Crystal & Space group & System & Theory & Result & experiment \\
\hline
beta-Si3N4 & P63/m & - & GGA-PBEsol & lowest optical-branch frequency at the BZ center (negative for an imaginary mode) 174.0 cm-1; mean electronic dielectric constant ε$_{∞}$ 4.317 & electronic permittivity 4 \\
ZrRuN$_{2}$ & R$\bar{3}$m, No. 166 & under biaxial strain of -1% in the (0001) plane & GGA-PBE & lowest optical-branch frequency at the BZ center (negative for an imaginary mode) -33.54 cm-1 & - \\
ordered Hf$_{0.5}$Ti$_{0.5}$O$_{2}$ & P2$_{1}$2$_{1}$2, No. 18 & [100]–[010] shear strain: +1.5% & GGA-PBEsol & lowest optical-branch frequency at the BZ center (negative for an imaginary mode) 109.2 cm-1; mean electronic dielectric constant ε$_{∞}$ 6.101; orientationally averaged refractive index in the long-wavelength limit 2.470 & Hf0.5Ti0.5O2 (orthorhombic, Pbcn): refractive index 2.2 (film, at 550 nm, annealed, XPS Hf:Ti 0.38:0.62) \\
Ga$_{3}$PSb$_{2}$ & I$\bar{4}$m2, No. 119 & using the In$_{3}$PSb$_{2}$ cell parameters & SevenNet-0 (machine-learned potential) & lowest optical-branch frequency at the BZ center (negative for an imaginary mode) 52.50 cm-1 & - \\
Sc$_{2}$BN$_{3}$ & P$\bar{3}$m1, No. 164 & - & DFT-LDA & lowest optical-branch frequency at the BZ center (negative for an imaginary mode) -509.0 cm-1 & - \\
Ag2ZnO4 & I41/amd & on the lattice of Cu2ZnO4 & MACE-MPA-0 (machine-learned potential) & lowest optical-branch frequency at the BZ center (negative for an imaginary mode) 22.60 cm-1 & - \\
RuSi$_{2}$ & Fm$\bar{3}$m, No. 225 & - & PW91 & lowest optical-branch frequency at the BZ center (negative for an imaginary mode) 225.7 cm-1 & - \\
cuprite Cu$_{2}$O & - & under biaxial strain of +2.4% in the (111) plane & rigid-ion Morse (force field) & lowest optical-branch frequency at the BZ center (negative for an imaginary mode) 23.47 cm-1 & - \\
SiP$_{2}$O$_{7}$ & P6$_{3}$/m, No. 176 & - & DFT-LDA & lowest optical-branch frequency at the BZ center (negative for an imaginary mode) 92.48 cm-1 & - \\
Ni$_{4}$AgCuSn$_{2}$ & P4/mmm, No. 123 & - & GGA-PBEsol & lowest optical-branch frequency at the BZ center (negative for an imaginary mode) 60.40 cm-1 & - \\
ZrSnS$_{4}$ & - & atomically thin sheet, uniaxially strained in-plane by +0.8%, normal to a shortest lattice vector & PET-MAD-S 1.6 (machine-learned potential) & lowest optical-branch frequency at the BZ center (negative for an imaginary mode) 56.23 cm-1 & - \\
α-Zr & P6$_{3}$/mmc, No. 194 & ε$_{biax}$ = -3.6% in the (0001) plane, all other strains zero & r2SCAN meta-GGA & lowest optical-branch frequency at the BZ center (negative for an imaginary mode) 78.83 cm-1 & - \\
In$_{4}$BP$_{3}$As$_{2}$ & R3m, No. 160 & - & PET-OMat-S (machine-learned potential) & lowest optical-branch frequency at the BZ center (negative for an imaginary mode) 33.63 cm-1 & - \\
ordered InSe$_{0.5}$S$_{0.5}$ & - & atomically thin sheet, in-plane ε$_{xx}$ = ε$_{yy}$ = -1% & SevenNet-0 (machine-learned potential) & lowest optical-branch frequency at the BZ center (negative for an imaginary mode) 26.57 cm-1 & - \\
trigonal C1 Mo1 N2 Ti2 & P3m1, #156 & - & PET-OMAD-S (machine-learned potential) & lowest optical-branch frequency at the BZ center (negative for an imaginary mode) 126.3 cm-1 & - \\
HfLu & P-6m2 & - & GGA-PBE & lowest optical-branch frequency at the BZ center (negative for an imaginary mode) 74.33 cm-1 & - \\
Ni$_{4}$InGe & P$\bar{6}$m2, No. 187 & - & PET-OMat-S (machine-learned potential) & lowest optical-branch frequency at the BZ center (negative for an imaginary mode) -55.11 cm-1 & - \\
Al$_{3}$PAs$_{2}$ & Imm2, No. 44 & -2% [010] uniaxial strain & GGA-PBEsol & lowest optical-branch frequency at the BZ center (negative for an imaginary mode) 90.23 cm-1; mean electronic dielectric constant ε$_{∞}$ 9.078; orientationally averaged refractive index in the long-wavelength limit 3.013 & - \\
Ti$_{2}$RuCu & P2$_{1}$/m, No. 11 & - & PET-OMat-S (machine-learned potential) & lowest optical-branch frequency at the BZ center (negative for an imaginary mode) 93.35 cm-1 & - \\
Te-I & - & ε$_{biax}$ = +3% in the (0001) plane, all other strains zero & PET-OMat-S+D3(BJ) (machine-learned potential) & lowest optical-branch frequency at the BZ center (negative for an imaginary mode) 80.98 cm-1 & - \\
HfGe & P$\bar{3}$m1, No. 164 & - & GGA-PBE & lowest optical-branch frequency at the BZ center (negative for an imaginary mode) 86.22 cm-1 & - \\
ZrBeSi & P6$_{3}$/mmc, No. 194 & under biaxial strain of -0.75% in the (10$\bar{1}$0) plane & GGA-PBEsol & lowest optical-branch frequency at the BZ center (negative for an imaginary mode) 187.8 cm-1 & - \\
cubic SrZrO$_{3}$ & - & - & GGA-PBEsol & lowest optical-branch frequency at the BZ center (negative for an imaginary mode) -79.60 cm-1; mean electronic dielectric constant ε$_{∞}$ 4.640; orientationally averaged refractive index in the long-wavelength limit 2.154; optical birefringence (extraordinary minus ordinary) 0.000 & - \\
CoPtPAs & Pmm2, No. 25 & - & MACE-MPA-0 (machine-learned potential) & lowest optical-branch frequency at the BZ center (negative for an imaginary mode) -60.55 cm-1 & - \\
LiInO$_{2}$ & R$\bar{3}$m, No. 166 & - & GGA-PBEsol & lowest optical-branch frequency at the BZ center (negative for an imaginary mode) 113.4 cm-1; mean electronic dielectric constant ε$_{∞}$ 4.153; orientationally averaged refractive index in the long-wavelength limit 2.038; optical birefringence (extraordinary minus ordinary) -0.180 & - \\
VO$_{2}$ & - & atomically thin sheet, using the WO$_{2}$ cell parameters & SevenNet-l3i5 (machine-learned potential) & lowest optical-branch frequency at the BZ center (negative for an imaginary mode) -204.6 cm-1 & - \\
MnCo$_{2}$Pd$_{5}$ & Pm, No. 6 & - & MACE-MPA-0 (machine-learned potential) & lowest optical-branch frequency at the BZ center (negative for an imaginary mode) 65.57 cm-1 & - \\
NbReP & Pnma, No. 62 & - & SevenNet-l3i5 (machine-learned potential) & lowest optical-branch frequency at the BZ center (negative for an imaginary mode) 78.40 cm-1 & - \\
CuAl$_{5}$ & P$\bar{3}$m1, No. 164 & -3% [0001] uniaxial strain & r2SCAN meta-GGA & lowest optical-branch frequency at the BZ center (negative for an imaginary mode) 32.60 cm-1 & - \\
PbSrTi$_{2}$O$_{6}$ & Fm$\bar{3}$m, No. 225 & - & SevenNet-0 (machine-learned potential) & lowest optical-branch frequency at the BZ center (negative for an imaginary mode) -154.6 cm-1 & - \\
cubic CeO$_{2}$ & - & - & GGA-PBEsol & lowest optical-branch frequency at the BZ center (negative for an imaginary mode) 279.8 cm-1; mean electronic dielectric constant ε$_{∞}$ 7.821; orientationally averaged refractive index in the long-wavelength limit 2.796; optical birefringence (extraordinary minus ordinary) 0.000 & electronic permittivity 5.31 (single crystal, transmissivity and reflectivity), refractive index 2.33 \\
BaSrHfTiO6 & Pmm2 & -3% biaxial strain in the (001) plane & DFT-LDA & lowest optical-branch frequency at the BZ center (negative for an imaginary mode) -55.72 cm-1; mean electronic dielectric constant ε$_{∞}$ 5.077; orientationally averaged refractive index in the long-wavelength limit 2.253 & - \\